Calculated properties

Formula; Space group; Case; measured; Functional; Remark; Calculated band gap [eV]
ReSTe; F4̄3m; (001) surface plane, t_film = 5.0 Å; -; r²SCAN; -; 0.0
lithium metal; Fm3̄m; (001) surface plane, t_film = 12.9 Å; bulk Li (phase not stated): band gap 0 eV (a metal, no gap); GGA-PBE; -; 0.0
HfOS; P213; -; -; LDA; -; 2.6
cobalt distannide; -; thin (101)-oriented layer, about 8 Å thick, with scandium in place of the outermost tin; -; r²SCAN; -; 0.0
Ge₂BiSbTe₅; Cm; -; -; LDA; -; 0.0
platinum(IV) sulfide; P3̄m1; two-dimensional (2D) nanosheet, 5 monolayers; PtS2 (1T layered, P-3m1): band gap 1.03 eV (few layers, film, 3.8 nm, 77 K, STS); LDA; -; 0.2
SnGe₂STe₂; Cm; (010) surface plane, t_film = 6.3 Å; -; HSE06@PBE; -; 0.9
Hf2TiS6; C2/m; sheet, 2 layers; -; HSE; -; 1.4
Pb₃S₂Se; P3̄m1; (112̄0) surface plane, t_film = 8.4 Å; -; GGA-PBE; -; 1.3
L10 iron platinum; -; (101) surface plane, t_film = 13.1 Å; -; GGA-PBEsol; -; 0.0
tellurium-I; -; (0001) surface plane, t_film = 6.0 Å; bulk Te (P3121): band gap 0.33 eV (298 K); WC; -; 0.5
GeSiCSn; P3m1; (112̄0) surface plane, t_film = 7.4 Å; -; AM05; -; 0.3
PtInAl; F4̄3m; (110) surface plane, t_film = 4.4 Å; -; GGA-PBE; -; 0.0
B2 TiFe; -; (110) surface plane, t_film = 4.1 Å; bulk TiFe (CsCl type, Pm-3m): band gap 0 eV (a metal, no gap); GGA-PBEsol; -; 0.0
theta-aluminum oxide; -; (100) surface plane, t_film = 5.8 Å; bulk Al2O3 (θ, C2/m): band gap 7.4 eV; optB88-vdW; doubtful; 1.3
Li4H8O4Br3Cl; Pm; -; -; HSE06@PBE; -; 5.9
calcium selenite; Pnma; -; -; RPBE; -; 4.2
ordered Li₂Se₀.₇₅S₀.₂₅; Pm3̄m; -; -; GGA-PBEsol; -; 2.8
thortveitite-type In2Ge2O7; C2/m; -; band gap 4.43 eV; HSE06@PBE; -; 3.4
BNbO₄; I4₁/amd; (110) surface plane, t_film = 6.7 Å; -; GGA-PBEsol; -; 2.6
YTaSe3S3; Pm; -; -; LDA; -; 0.0
table salt; I4/mmm; -; NaCl (Fm-3m): band gap 8.97 eV; GW (G0W0@PBEsol); -; 7.7
CuPt-ordered GaAlAs2; R3m; -; -; HSE06@PBE; -; 1.3
ZrSiC2; P63mc; -; -; GGA-PBEsol; -; 0.8